DFT results

HSE06 gives V2Al (Cmcm) (at 3 GPa) a lowest optical phonon at the zone centre (negative if imaginary) of -106.8 cm⁻¹. PET-MAD-S 1.6 (machine-learned potential) gives Ba2P (I4/mmm) a highest zone-centre vibration of the computed cell of 222.8 cm⁻¹. r²SCAN predicts that ordered Mo0.25W0.75O3 (Pm) has a volume of 14 Å³/atom. LDA gives LaZnHfAs3 (P2_1/m) a density of states within about 0.4 eV of the Fermi level of 0.157 states/eV per atom. LDA gives ordered Ca2AsBr0.5I0.5 (R-3m) a calculated band gap of 1.3 eV. r²SCAN gives Au2AgCoIn2 (P-4m2) (remark: not the ground state) a lowest optical phonon at the zone centre (negative if imaginary) of 55.61 cm⁻¹. PBEsol predicts that InAsO3 (R3m) has a hole mass (harmonic mean over directions) of 2.127 m_e, a shear modulus (Hill average) of 22.90 GPa, a Young's modulus (Hill average) of 62.90 GPa, an elastic constant C11 of 156.6 GPa and an elastic constant C12 of 104.7 GPa. r²SCAN+SOC predicts that CdInGaSe2Te2 (C2) (at 2 GPa) has a volume of 30 Å³/atom. r²SCAN gives WP2 (C2/m) a lattice constant a of 8.483 Å, a lattice constant b of 3.190 Å, a lattice constant c of 7.475 Å, a density of 9.253 g/cm³, a mean distance to the nearest neighbour of 2.386 Å and a β of the conventional cell of 119.3 °. Experiment gives it a = 8.49, b = 3.162, c = 7.456 Å (alpha, monoclinic OsGe2-type, single crystal, single-crystal X-ray diffraction, on the paper's own axes) and a density of 9.3 g/cm³ (α). Tersoff (force field) gives 10H-SiC (P3m1) a volume of 10 Å³/atom. Measurements on it find a volume of 10.34 Å³/atom (diffraction). LDA gives Be3N2 (P6_3/mmc) (ε_biax = +2.4% in the (0001) plane) (remark: without LO-TO splitting) a highest zone-center phonon of 1150 cm-1. PBEsol predicts that Pb4HgS5 (I4) has a volume of 25 Å³/atom.